Simulation summary

N12 run on Cu2HgPbS3Se [Cm] finished: density of states within about 0.4 eV of the Fermi level = 0.378 states/eV per atom
PBEsol run on BaPd8Pt4 [C2/m] finished: density of states within about 0.4 eV of the Fermi level = 1.193 states/eV per atom
PBEsol run on D022 tantalum trialuminide, substitutional Ag on the Ta site (AgTa), 1 out of 9 finished: density of states within about 0.4 eV of the Fermi level = 0.238 states/eV per atom
SOGGA run on ytterbium arsenide [Fm-3m], substitutional Y on the Yb site (YYb), 1 out of 16 finished: density of states within about 0.4 eV of the Fermi level = 0.120 states/eV per atom
HSE06 run on Ga3Mg [Pm-3m], neutral Mg vacancy defect (VMg), 32 atoms/cell (remark: doubtful) finished: density of states within about 0.4 eV of the Fermi level = 0.346 states/eV per atom
HSE06 run on Al6Cu3Mn [P3m1], substitutional Ni on the Al site (NiAl) (site 3 of 6), 1 out of 24 finished: density of states within about 0.4 eV of the Fermi level = 0.261 states/eV per atom, spin polarisation near the Fermi level = -29.54 %, net spin moment of the cell = 12.41 μB, largest spin moment on one atom = 3.690 μB
PBEsol run on Sc2Ni3Ge2 [Cm] finished: density of states within about 0.4 eV of the Fermi level = 0.643 states/eV per atom
r2SCAN run on Fe3Sn [P6_3/mmc] finished: density of states within about 0.4 eV of the Fermi level = 0.516 states/eV per atom, spin polarisation near the Fermi level = -25.71 %, largest spin moment on one atom = 2.598 μB; vs measured: ordered moment 2.27 μB (single crystal, for Fe, 2 K, SQUID saturation magnetisation per Fe)
PBEsol run on Mg13Mn [C2/m] (remark: not the ground state) finished: density of states within about 0.4 eV of the Fermi level = 0.493 states/eV per atom, spin polarisation near the Fermi level = -22.45 %, largest spin moment on one atom = 3.155 μB
HSE06+D3(BJ) run on 4Ha-tantalum diselenide, substitutional O on the Se site (OSe) (site 3 of 4), 12.5% O doping finished: density of states within about 0.4 eV of the Fermi level = 0.537 states/eV per atom
HSE06 run on Ga3Al3NAs5 [Pm], neutral N-on-Ga antisite (site 1 of 3), 24-atom cell finished: density of states within about 0.4 eV of the Fermi level = 0.055 states/eV per atom
r2SCAN+rVV10 run on Y2Ni3MnGe4 [C222], Fe substituting for Ni (4-fold site), 1 in 9 (remark: not the ground state) finished: density of states within about 0.4 eV of the Fermi level = 0.470 states/eV per atom, spin polarisation near the Fermi level = -7.50 %, net spin moment of the cell = 13.49 μB, largest spin moment on one atom = 3.692 μB